First-principles data

crystal, space group, case, measured, method, volume [Å³ per atom]
dolomite calcium magnesium carbonate, -, -, volume 10.71 Å³/atom (diffraction), DFT (r2SCAN), 10.6
TiTaSbO6, #2, -, -, DFT (r2SCAN), 12.3
Sb2SiO5, #36, -, -, hybrid DFT (HSE06), 13.9
Tl2Cu2SnS4, #72, -, "volume 22.58 Å³/atom (175 K, diffraction)", DFT (r2SCAN), 23.0
YSc7In8Se16, #12, -, -, HSEsol, 25.0
Ni2Te, P4/nmm, -, -, r2SCAN+rVV10, 14.5
Lu3BiO6, R-3, -, -, DFT (r2SCAN), 14.8
NiTi8Sn7F48, #225, -, -, PBE0, 18.9
CuAl7Ti8N16, #2, -, -, DFT (PBEsol), 8.9
beta-nickel oxalate, -, -, -, r2SCAN+rVV10, 9.5
CdZn26S27, #216, -, -, r2SCANh, 19.8
Pd2Pt3, #139, -, -, DFT (r2SCAN), 15.1
ordered CuGaTe1.5Se0.5, #5, -, -, r2SCAN+rVV10, 25.5
Sc2V3O8, P-1, -, -, r2SCAN+U, 10.9
Nb16S, #123, spin polarization neglected, -, DFT (r2SCAN), 18.2
Zr5Sn3, #193, -, -, r2SCAN+rVV10, 22.6
B2 cadmium oxide, -, -, CdO (Fm-3m): volume 12.94 Å³/atom (diffraction), DFT (r2SCAN), 12.1
BiMoO4, #13, -, -, DFT (r2SCAN), 13.0
BaTeO3, P21/m, -, volume 18.76 Å³/atom (diffraction), DFT (r2SCAN), 18.8
CaZrV2O8, I-4, -, -, DFT (r2SCAN), 11.2
La8Ir8O23(CO), #6, spin polarization neglected, -, DFT (r2SCAN), 12.5
Li3Ni4Al2, #164, -, -, DFT (r2SCAN), 11.5
strontium arsenate, #167, spin polarization neglected, -, DFT (r2SCAN), 13.9
zirconium digermanide, #63, -, volume 17.78 Å³/atom (diffraction), DFT (PBEsol), 17.8
Zn15Hf16TiO48, P1, -, -, DFT (r2SCAN), 11.8
TbIrSn, #189, -, -, DFT (r2SCAN), 21.1
moganite (silica), #15, -, "volume 12.67 Å³/atom (298 K, diffraction)", DFT (r2SCAN), 12.6
YPd2Bi, Fm-3m, -, -, DFT (r2SCAN), 20.5
GdCuO2, #166, -, -, r2SCAN+U, 16.1
3R-niobium disulfide, -, -, -, r2SCAN+rVV10, 19.7
Cs2BiSb2, Fmmm, -, -, r2SCAN+rVV10, 47.5
CuPS, #62, -, -, DFT (r2SCAN), 17.3